Simulation summary

Calculations on neutral interstitial O in FH11Sc4 (Cm, monoclinic) (32 atoms per supercell) with DFT-HSE06 yield a calculated widest gap near the Fermi level of 1.060 eV and a calculated gap between filled and empty levels of 1.060 eV.

With DFT-HSE06, we obtain for Ru substituting for Al in AlN (F-43m) (3.7% Ru) a calculated widest gap near the Fermi level of 1.497 eV, a calculated gap between filled and empty levels of 0.000 eV, a net spin moment of the cell of 1 μB and a largest spin moment on one atom of 0.415 μB. In experiments on undoped AlN (zincblende, F-43m), the band gap is 5.34 eV.

Calculations on Ca2Sb2O7 (Imma) with DFT-HSE06 yield a calculated widest gap near the Fermi level of 3.788 eV and a calculated gap between filled and empty levels of 3.788 eV. In experiments on Ca2Sb2O7 (Imma), the band gap is 3.6 eV (powder).

With MS-PBEl, we obtain for a neutral Mg monovacancy in F6MgMnRb2 (Fm-3m, cubic) (40 atoms per supercell) a calculated widest gap near the Fermi level of 1.879 eV and a calculated gap between filled and empty levels of 0.000 eV.

Calculations on S substituting for N (4-fold site) in LiCaMgSiN3 (C2/m) (1 in 12) with DFT-HSE06 yield a calculated widest gap near the Fermi level of 2.640 eV, a calculated gap between filled and empty levels of 1.045 eV, a net spin moment of the cell of 1 μB and a largest spin moment on one atom of 0.062 μB. Measurements on LiCaMgSiN3 (C2/m) find a band gap of 4.6 eV (powder, doped, UV/vis reflectance edge).

With vdW-DF-cx, we obtain for a substitutional P impurity at the N site (site 1 of 2) in CaN2Si (Pna2_1, orthorhombic) (substitution level 1/16) a calculated widest gap near the Fermi level of 3.332 eV and a calculated gap between filled and empty levels of 3.332 eV. When undoped CaN2Si (orthorhombic, Pbca) is measured, the optical gap is 4.16 eV (powder, diffuse reflection spectrum).

Calculations on a substitutional Ag impurity at the Sr site in Ca2N4SrW (Pmn2_1, orthorhombic) (substitution level 1/4) with DFT-HSE06 yield a calculated widest gap near the Fermi level of 2.646 eV, a calculated gap between filled and empty levels of 0.683 eV, a net spin moment of the cell of 1 μB and a largest spin moment on one atom of 0.282 μB.

With CAM-B3LYP, we obtain for a substitutional P impurity at the As site (next to 4 In) in As3Ga3In4Sb4 (P1, triclinic) (substitution level 1/6) a calculated widest gap near the Fermi level of 2.578 eV and a calculated gap between filled and empty levels of 2.578 eV.

With BLYP, we obtain for Pb substituting for Al in Y2InAlN4 (Pm) (1 in 4) a calculated widest gap near the Fermi level of 0.723 eV and a calculated gap between filled and empty levels of 0.000 eV.

With DFT (LDA), we obtain for a substitutional As impurity at the N site (site 2 of 2) in phenacite-type Ge3N4 (substitution level 1/24) a calculated widest gap near the Fermi level of 0.993 eV and a calculated gap between filled and empty levels of 0.619 eV.

With HISS, we obtain for SrB2MnO6 (R-3) a calculated widest gap near the Fermi level of 4.331 eV, a calculated gap between filled and empty levels of 4.331 eV and a largest spin moment on one atom of 2.811 μB.

With r²SCAN+rVV10, we obtain for CaO6PbTi2 (Amm2, orthorhombic) a calculated widest gap near the Fermi level of 2.523 eV and a calculated gap between filled and empty levels of 2.523 eV.

With TASK, we obtain for Y substituting for Sc in a sheet of Sc2Se3 (1 in 14) a calculated widest gap near the Fermi level of 2.484 eV and a calculated gap between filled and empty levels of 2.484 eV.

Calculations on a neutral Ga monovacancy (next to 3 P and 1 Sb) in Ga4InP4Sb (Imm2, orthorhombic) (30 atoms per supercell) with DFT-HSE06 yield a calculated widest gap near the Fermi level of 0.584 eV and a calculated gap between filled and empty levels of 0.000 eV.

With DFT-HSE06, we obtain for a substitutional Ga impurity at the Zn site in CdMgTe4Zn2 (Amm2, orthorhombic) (substitution level 1/8) a calculated widest gap near the Fermi level of 1.379 eV and a calculated gap between filled and empty levels of 0.000 eV.

Calculations on a neutral Te monovacancy in CdSTe2Zn2 (I-4m2, tetragonal) (30 atoms per supercell) with GW (G0W0@r²SCAN) yield a calculated widest gap near the Fermi level of 2.176 eV and a calculated gap between filled and empty levels of 2.176 eV.

With vdW-DF3-opt1, we obtain for delafossite CuInO2 a calculated widest gap near the Fermi level of 0.406 eV and a calculated gap between filled and empty levels of 0.406 eV.

Calculations on a substitutional Au impurity at the Ag site (site 2 of 2) in Ag2LiSbSe4 (I-4, tetragonal) (substitution level 1/8) with DFT-HSE06 (remark: doubtful) yield a calculated widest gap near the Fermi level of 1.010 eV.

Calculations on a substitutional I impurity at the S site (site 2 of 3) in enargite-type Cu3PS4 (substitution level 1/16) with DFT-HSE06 yield a calculated widest gap near the Fermi level of 0.795 eV, a calculated gap between filled and empty levels of 0.795 eV, a net spin moment of the cell of 1 μB and a largest spin moment on one atom of 0.215 μB.

With DFT-HSE06, we obtain for K substituting for Rb in Rb2PdH4 (I4/mmm) (1 in 8) a calculated widest gap near the Fermi level of 3.841 eV and a calculated gap between filled and empty levels of 3.841 eV.

With DFT-HSE06, we obtain for trigonal silver fulminate (AgCNO) a calculated widest gap near the Fermi level of 4.232 eV and a calculated gap between filled and empty levels of 4.232 eV.

Calculations on a substitutional In impurity at the Ge site in Ge3P4 (P-43m, cubic) (substitution level 1/24) with DFT-HSE06 yield a calculated widest gap near the Fermi level of 0.682 eV and a calculated gap between filled and empty levels of 0.000 eV.

Calculations on BiBr4Te2 (P-1, triclinic) with HSE06+D3(BJ) yield a calculated widest gap near the Fermi level of 1.460 eV and a calculated gap between filled and empty levels of 1.460 eV.

With DFT-HSE06, we obtain for a substitutional Pb impurity at the Sn site (site 1 of 2) in As4HgMgSn2 (I-4, tetragonal) (substitution level 1/8) a calculated widest gap near the Fermi level of 0.260 eV and a calculated gap between filled and empty levels of 0.260 eV.

With DFT-HSE06, we obtain for a neutral Cu-on-Al antisite in AlCu2InSSe3 (P1, triclinic) (40 atoms per supercell) (remark: doubtful: a hybrid seldom loses a moment, so this one has probably kept a false state from its start) a calculated widest gap near the Fermi level of 1.298 eV, a calculated gap between filled and empty levels of 0.000 eV, a net spin moment of the cell of 0.000 μB and a largest spin moment on one atom of 0.020 μB.

With r²SCAN+rVV10, we obtain for a neutral Ge-on-Sn antisite in GeSe3Sn (P2_1/c, monoclinic) (40 atoms per supercell) a calculated widest gap near the Fermi level of 1.085 eV and a calculated gap between filled and empty levels of 1.085 eV.

With B3LYP+SOC, we obtain for a neutral Cd-on-Te antisite (next to 1 Cd and 3 Zn) in Cd3Zn3S4Te2 (Cm) (36-atom cell) a calculated widest gap near the Fermi level of 1.608 eV and a calculated gap between filled and empty levels of 1.608 eV.

Calculations on a neutral Se-on-Ga antisite (site 4 of 4) in Ga4SSe3 (C2/m, monoclinic) (32 atoms per supercell) with HSE06+D3(BJ) (remark: doubtful) yield a calculated widest gap near the Fermi level of 0.878 eV.

With DFT-r2SCAN, we obtain for AgGaS2 (Pna21) a calculated widest gap near the Fermi level of 1.710 eV and a calculated gap between filled and empty levels of 1.710 eV. Experiment gives AgGaS2 (Pna21) a band gap of 2.7 eV (nanostructure, 295 K, optical absorption).

Calculations on Al substituting for Sn in TiSnS4 (P2221) (1 in 4) with DD-RSH-CAM (remark: doubtful) yield a calculated widest gap near the Fermi level of 1.692 eV.

Calculations on Hf2Sn3S4Se6 (P3m1) with DFT (LDA) yield a calculated widest gap near the Fermi level of 0.293 eV and a calculated gap between filled and empty levels of 0.293 eV.

With DFT-HSE06, we obtain for a substitutional W impurity at the Mo site (site 1 of 2) in CaMoO4 (C2/m, monoclinic) (12.5% W doping) a calculated widest gap near the Fermi level of 5.706 eV and a calculated gap between filled and empty levels of 5.706 eV. As measured, undoped CaMoO4 (tetragonal scheelite, I41/a) has a band gap of 3.79 eV (powder, UV-vis diffuse reflectance).